With r2SCAN+U, we obtain for CaZnMn$_3$Si$_5$O$_{15}$ (No. 2) a gap slope with pressure of -8.7 meV/GPa, a calculated gap slope with log volume of 0.95 eV, a calculated least direct gap slope with log volume of 1.08 eV, a log moment slope with log volume of 0.05 and a hydrostatic bulk modulus of 109 GPa.

With r2SCAN+rVV10, we obtain for PdCr(NH$_3$)$_4$O$_4$ (No. 141) a gap slope with pressure of -91.3 meV/GPa, a calculated gap slope with log volume of 3.04 eV, a calculated least direct gap slope with log volume of 2.88 eV and a hydrostatic bulk modulus of 33.3 GPa.

With r2SCAN+rVV10, we obtain for Na2CaCeSe4 (P2/m) a gap slope with pressure of 11.9 meV/GPa, a calculated gap slope with log volume of -0.45 eV, a calculated least direct gap slope with log volume of -0.51 eV and a hydrostatic bulk modulus of 38.2 GPa.

Calculations on SrTiO3 (R-3c) with r2SCAN yield a gap slope with pressure of 19.1 meV/GPa, a calculated gap slope with log volume of -3.56 eV, a calculated least direct gap slope with log volume of -3.56 eV and a hydrostatic bulk modulus of 187 GPa. Measurements on SrTiO3 (cubic, Pm-3m) find a bulk modulus of 183 GPa (polycrystal, 293 K, isotropic average from single-crystal data).

Calculations on C$_7$H$_{14}$CuN$_4$S$_2$ (No. 4) with r2SCAN+rVV10 yield a gap slope with pressure of 12.7 meV/GPa, a calculated gap slope with log volume of -0.17 eV, a calculated least direct gap slope with log volume of -0.19 eV and a hydrostatic bulk modulus of 13.7 GPa.

Calculations on Sr$_3$(BO$_3$)As (No. 194) with r2SCAN yield a gap slope with pressure of 42.8 meV/GPa, a calculated gap slope with log volume of -2.46 eV and a hydrostatic bulk modulus of 57.4 GPa.

With r2SCAN+rVV10, we obtain for K$_2$C$_6$O$_4$Br$_2$·2H$_2$O (No. 14) a gap slope with pressure of -81.4 meV/GPa, a calculated gap slope with log volume of 1.75 eV, a calculated least direct gap slope with log volume of 1.73 eV and a hydrostatic bulk modulus of 21.5 GPa.

Calculations on ordered Ba$_{3.5}$Ca$_{0.5}$IrO$_6$ (No. 155) with r2SCAN yield a gap slope with pressure of -9.8 meV/GPa, a calculated gap slope with log volume of 0.94 eV, a calculated least direct gap slope with log volume of 0.94 eV, a log moment slope with log volume of 0.09 and a hydrostatic bulk modulus of 95.6 GPa.

Calculations on Ca$_4$AsNTe (No. 63) with r2SCAN+rVV10 yield a gap slope with pressure of -43.7 meV/GPa, a calculated gap slope with log volume of 2.46 eV, a calculated least direct gap slope with log volume of 1.88 eV and a hydrostatic bulk modulus of 56.2 GPa.

Calculations on Nb$_5$O$_{12}$F (No. 51) with r2SCAN yield a gap slope with pressure of 10.0 meV/GPa, a calculated gap slope with log volume of -1.98 eV and a hydrostatic bulk modulus of 198 GPa.

With r2SCAN+rVV10, we obtain for K$_2$HgS$_2$ (No. 57) a gap slope with pressure of 7.8 meV/GPa, a calculated gap slope with log volume of -0.14 eV, a calculated least direct gap slope with log volume of -0.14 eV and a hydrostatic bulk modulus of 18.4 GPa.

Calculations on TlV$_3$O$_8$ (No. 11) with r2SCAN yield a gap slope with pressure of -160 meV/GPa, a calculated gap slope with log volume of 4.44 eV, a calculated least direct gap slope with log volume of 4.44 eV and a hydrostatic bulk modulus of 27.8 GPa.

With r2SCAN+rVV10, we obtain for CdZn$_2$PBr$_3$ (No. 6) a gap slope with pressure of 10.7 meV/GPa, a calculated gap slope with log volume of -0.30 eV, a calculated least direct gap slope with log volume of -0.30 eV and a hydrostatic bulk modulus of 28.4 GPa.

With r2SCAN, we obtain for Ca$_5$Si$_2$As$_6$ (No. 55) a gap slope with pressure of 5.5 meV/GPa, a calculated gap slope with log volume of -0.29 eV, a calculated least direct gap slope with log volume of -0.42 eV and a hydrostatic bulk modulus of 52.3 GPa.

With r2SCAN, we obtain for Ti4Fe8GeSi3 (R-3m) a gap slope with pressure of 3.6 meV/GPa, a calculated gap slope with log volume of -0.89 eV and a hydrostatic bulk modulus of 246 GPa.

Calculations on C$_{14}$H$_8$S$_2$ (No. 14) with r2SCAN+rVV10 yield a gap slope with pressure of -93.2 meV/GPa, a calculated gap slope with log volume of 1.11 eV, a calculated least direct gap slope with log volume of 0.49 eV and a hydrostatic bulk modulus of 11.9 GPa.

With r2SCAN+rVV10, we obtain for Na$_7$In$_3$Se$_8$ (No. 2) a gap slope with pressure of -17.3 meV/GPa, a calculated gap slope with log volume of 0.42 eV, a calculated least direct gap slope with log volume of 0.42 eV and a hydrostatic bulk modulus of 24.6 GPa.

Calculations on AgCrSe$_2$ (No. 160) with r2SCAN yield a gap slope with pressure of 1.2 meV/GPa, a calculated gap slope with log volume of -0.08 eV, a calculated least direct gap slope with log volume of -0.33 eV, a log moment slope with log volume of 0.55 and a hydrostatic bulk modulus of 69.5 GPa. In experiments on AgCrSe2 (R3m), the bulk modulus is 57.8 GPa (roughly, at room temperature, from ultrasonic speeds of sound).

Calculations on AgCuIn$_2$Sn$_2$S$_8$ (No. 44) with r2SCAN yield a gap slope with pressure of 52.1 meV/GPa, a calculated gap slope with log volume of -3.84 eV, a calculated least direct gap slope with log volume of -4.08 eV and a hydrostatic bulk modulus of 73.7 GPa.

With r2SCAN+rVV10, we obtain for Cs3InBi2 (Ibam) a gap slope with pressure of 188 meV/GPa, a calculated gap slope with log volume of -2.06 eV, a calculated least direct gap slope with log volume of -2.06 eV and a hydrostatic bulk modulus of 10.9 GPa.

Calculations on PrFeGe$_2$O$_7$ (No. 14) with r2SCAN+U (remark: 4f levels left out; 4f moments left out) yield a gap slope with pressure of 3.6 meV/GPa, a calculated gap slope with log volume of -0.50 eV, a calculated least direct gap slope with log volume of -0.49 eV, a log moment slope with log volume of 0.02 and a hydrostatic bulk modulus of 138 GPa.

With r2SCAN, we obtain for K$_2$Ru(SO$_4$)$_2$·6H$_2$O (No. 14) a gap slope with pressure of 56.9 meV/GPa, a calculated gap slope with log volume of -1.66 eV, a calculated least direct gap slope with log volume of -1.46 eV and a hydrostatic bulk modulus of 29.2 GPa.

Calculations on Co$_2$O$_3$ (No. 61) with r2SCAN+U yield a gap slope with pressure of 5.6 meV/GPa, a calculated gap slope with log volume of -1.56 eV and a hydrostatic bulk modulus of 279 GPa.

With r2SCAN+rVV10, we obtain for Cu2MoSe4 (P-42m) a gap slope with pressure of -87.9 meV/GPa, a calculated gap slope with log volume of 2.07 eV, a calculated least direct gap slope with log volume of -0.39 eV and a hydrostatic bulk modulus of 23.6 GPa.